Calculated properties

* HgAl2 (Fm-3m, No. 225): vdW-DF lowest q = 0 optical phonon frequency ν_opt (minus sign if imaginary) 186.7 cm^-1
* copper aluminum ditelluride (CuAlTe2) (R3m, No. 160), uniaxial strain ∥ [1-100]: +1.5%: DFT (PBEsol) lowest q = 0 optical phonon frequency ν_opt (minus sign if imaginary) 37.96 cm^-1
* YLuHgO2 (I4mm): DFT (PBEsol) mean atomic volume 17.5 A^3/atom
* CdO (R3m): HSE06 hybrid DFT mean atomic volume 16.3 A^3/atom [measured: CdO (Fm-3m): volume 12.94 Å³/atom (diffraction)]
* LiAuCl2 (I-42d, No. 122): r2SCAN+D3(BJ) (remark: without LO-TO splitting) highest phonon wavenumber at q = 0 (without LO–TO splitting) 373 cm^-1
* ordered Zn0.5Hg0.5Se (Cm, No. 8): DFT (PBEsol) bulk modulus B_0 57 GPa
* HgZn3Se2Te2 (Pm, No. 6): HSE06 hybrid DFT theoretical density 6.101 g/cm³, average nearest-neighbor distance 2.538 Å, lattice parameter along the a axis 7.393 Å, lattice parameter b 4.271 Å, unit-cell parameter c 7.414 Å, cell angle beta (conventional cell) 109.7 °
* SrCu2 (I41/amd, No. 141): PET-MAD-S 1.6 (machine-learned potential) mean atomic volume 21.7 A^3/atom
* Sc8CuRuRh2 (I4/mmm): PET-MAD-S 1.6 (machine-learned potential) C44 42.40 GPa, ν (Hill average) 0.305, longitudinal wave speed c_L in a polycrystal 4.857 km s⁻¹, speed of sound (shear waves, polycrystal) 2.573 km s⁻¹, Debye temperature derived from elastic moduli 318.6 K
* B5N2P2Sb (R3m): N12 (remark: doubtful: it relaxed to a cell whose proportions differ from the given one's by over 8%) mean atomic volume 10.1 A^3/atom
* Rb2LiIrI6 (P-3m1, No. 164), at 2 GPa: RS-DDH calculated energy band gap 2.99 eV
* Nb2B (R-3m, No. 166): RPA@r2SCAN enthalpy of formation -0.26 eV atom⁻¹
* Li2TlGaTe4 (I-4, No. 82): DFT (PBEsol) bulk modulus B_0 26 GPa
* K2NaRhH6 (P-3m1, No. 164): HSE06 hybrid DFT calculated energy band gap 4.45 eV
* Y4LiZn (P4/mmm): DFT (PBEsol) bulk modulus B_0 43 GPa
* Mg4GeSe5 (I4/m), +1.5% biaxial strain in the (001) plane: HSE06 hybrid DFT calculated min. direct gap 1.759 eV